Computed values

- Cu$_2$FeSnSe$_4$ (space group Fmm2), (100)-plane biaxial strain: -2.4%: DFT (PBE) net spin moment 0.0 μB/atom
- Cs$_3$MnBr$_5$ (space group I4/mcm): HSE06 hybrid DFT net spin moment 0.6 μB/atom
- HfNbTi$_2$O$_8$ (space group Cmm2), -1% strain applied along the [100] axis: DFT (PBEsol) net spin moment 0.1 μB/atom
- Ba$_2$Cr$_2$SiO$_7$ (space group P2$_1$): PBE+U net spin moment 0.5 μB/atom
- VSnS$_4$ (space group Cmmm): LDA (VWN) net spin moment 0.2 μB/atom
- D023 MnPd$_3$, (100)-layered antiferromagnetic order: DFT (PBE) net spin moment 0.0 μB/atom
- Cr$_2$CoGa (space group Fm-3m): r2SCAN meta-GGA net spin moment 1.8 μB/atom
- Rb$_2$VPAs (space group Immm), at 1.5 GPa: DFT (PBEsol) net spin moment 0.4 μB/atom
- CrVCN (space group Cm): revTPSS (remark: not the ground state) net spin moment 0.0 μB/atom
- Cu$_2$CoSnS$_4$ (space group Fmm2), (001)-plane biaxial strain: -1%: DFT (PBEsol) net spin moment 0.0 μB/atom
- Pb$_2$RuTaO$_6$ (space group Pmm2): DFT (PBEsol) net spin moment 0.1 μB/atom
- H4CoO2BrCl (space group Cm), spins alternating (010) planes: HSE06 hybrid DFT net spin moment 0.0 μB/atom
- VOCl, atomically thin sheet, in-plane ε$_{xx}$ = ε$_{yy}$ = -2%: HSE06 hybrid DFT net spin moment 0.7 μB/atom
- MnVSb2 (space group P-3m1): WC net spin moment 1.1 μB/atom
- SnNiPF (space group P4/mmm), at 4 GPa: DFT (PBE) net spin moment 0.2 μB/atom
- ReMo3S6Se2 (space group #187), +1% [1-100] uniaxial strain: PBE+D3(BJ) net spin moment 0.0 μB/atom
- FeNiO2 (space group R-3m): DFT (PBEsol) net spin moment 1.5 μB/atom
- Fe$_2$GaO$_4$ (space group Imma), (100)-plane biaxial strain: -0.5%: DFT (PBEsol) net spin moment 0.1 μB/atom; vs experimental value: unstrained Fe2GaO4 (spinel, Fd-3m): saturation moment per atom 0.679 μB (quenched)
- Fe2BiAlO6 (space group #146), at the lattice parameters of TiBiFe2O6: PBE+U net spin moment 0.0 μB/atom
- FeNi (space group Pm-3m): DFT (PBEsol) net spin moment 1.8 μB/atom; vs experimental value: Fe0.5Ni0.5 (alloy, Fm-3m): saturation moment per atom 1.69 μB (experimental value quoted from Swartzendruber et al.)
- LaMnO$_3$ (space group R-3c), (0001)-layered antiferromagnetic order: DFT (PBEsol) net spin moment 0.2 μB/atom
- CoCuAl (space group F-43m): PW91 net spin moment 0.3 μB/atom
- PdNi5Sn2 (space group Pmm2), on the lattice of PdAg5Sn2: DFT (PBE) net spin moment 0.1 μB/atom
- ReWS$_3$Se (space group P3m1): vdW-DF-cx net spin moment 0.1 μB/atom
- Co5Pd2SiGe3 (space group P-6m2), at 6 GPa: DFT (PBEsol) net spin moment 0.3 μB/atom
- L10 CoPd: DFT (PBEsol) net spin moment 1.1 μB/atom; vs experimental value: CoPd (Fm-3m): saturation moment per atom 1.16 μB (extrapolated to 0 K and infinite field, magnetic induction)
- Mn2ZnHgSb4 (space group P-3m1): DFT (PBE) (remark: not the ground state) net spin moment 0.6 μB/atom
- CoCu (space group P6$_3$/mmc): DFT (PBEsol) net spin moment 0.7 μB/atom
- Li3Os3PdO8 (space group R-3m): SCAN net spin moment 0.2 μB/atom
- MoCoSi (space group P-62m), same cell size and shape as MoCoGe: DFT (PBE) net spin moment 0.4 μB/atom
- RuAg (space group P-6m2): revPBE net spin moment 0.6 μB/atom
- TiV3O8 (space group P2/m), -2.25% biaxial strain in the (001) plane, other dimensions held: revPBE net spin moment 0.2 μB/atom